Computed values

formula & space group & case & method & cell volume per atom [Å³ per atom] & observed \\
\hline
anatase TiO₂ & - & under biaxial strain of +3% in the (110) plane & Buckingham (force field) & 11.7 & unstrained TiO2 (I41/amd): volume 11.36 Å³/atom (diffraction) \\
ordered Mg₀.₇₅Zn₀.₂₅O & I4/mmm & under biaxial strain of +2.4% in the (001) plane & DFT (PBEsol) & 9.7 & - \\
ZnCd3Se4 & Cm & - & Stillinger-Weber (force field) & 26.4 & - \\
AlIn₂P₂As & I4̄m2 & - & PET-OMAD-S (machine-learned potential) & 24.5 & - \\
CdGeO₃ ilmenite & - & - & DFT (PBEsol) & 11.4 & CdGeO3 (C2/c): volume 13.41 Å³/atom (diffraction) \\
δ-TiH₂ & Fm3̄m & under biaxial strain of -3% in the (001) plane & DFT (r2SCAN) & 7.1 & unstrained TiH2 (Fm-3m): volume 7.42 Å³/atom (diffraction) \\
AlB2-type YB2 & P6/mmm & - & DFT (PBEsol) & 11.8 & volume 11.98 Å³/atom (diffraction) \\
OsP₂ & Immm & - & DFT (PBEsol) & 14.9 & OsP2 (Pnnm): volume 14.64 Å³/atom (diffraction) \\
YGaN2 & P-4m2 & -0.75% biaxial strain in the (110) plane & DFT (PBEsol) & 14.4 & - \\
graphite (C) & P63/mmc & - & rev-vdW-DF2 & 8.7 & volume 8.82 Å³/atom (diffraction) \\
LiRbS & P4/nmm & - & DFT (LDA) & 21.6 & volume 23.67 Å³/atom (diffraction) \\
Mo₃Ti & Cmmm & - & PET-MAD-S 1.6 (machine-learned potential) & 15.8 & - \\
TlMg₂Y₃ & P3̄m1 & - & DFT (LDA) & 25.2 & - \\
trigonal Mg₃Sb₂ & - & -1% strain applied along the [112̄0] axis & PET-MAD-S 1.6+D3(BJ) (machine-learned potential) & 25.4 & unstrained Mg3Sb2 (P-3m1): volume 26.18 Å³/atom (diffraction) \\
TaVSi₂ & P6̄m2 & - & MACE-MPA-0 (machine-learned potential) & 19.9 & - \\
ordered Ga₀.₅Al₀.₅As & R3̄m & - & PET-OMAD-S (machine-learned potential) & 18.4 & - \\
B1 NaCl & - & pressure: 4 GPa & DFT (PBE) & 20.3 & NaCl (Fm-3m) at ambient pressure: volume 22.43 Å³/atom (298 K, diffraction) \\
CuLi₂Sb & F4̄3m & - & PET-OMat-S (machine-learned potential) & 15.9 & - \\
MgGeN2 & P3m1 & - & WC & 12.0 & - \\
BiMg₂BaAs & C2/m & - & PET-OMAD-S (machine-learned potential) & 29.8 & - \\
Mg₂Si & Fm3̄m & -0.8% strain applied along the [111] axis & DFT (PBEsol) & 21.0 & unstrained Mg2Si (Fm-3m): volume 21.22 Å³/atom (diffraction) \\
body-centered cubic Mo & - & - & DFT (PBE) & 15.9 & volume 15.58 Å³/atom (diffraction) \\
InTe & Fm3̄m & - & DFT (PBEsol) & 29.2 & volume 29.22 Å³/atom (diffraction) \\
Li₂CN₂ & I4/mmm & - & PET-OMAD-S (machine-learned potential) & 11.6 & volume 11.78 Å³/atom (diffraction) \\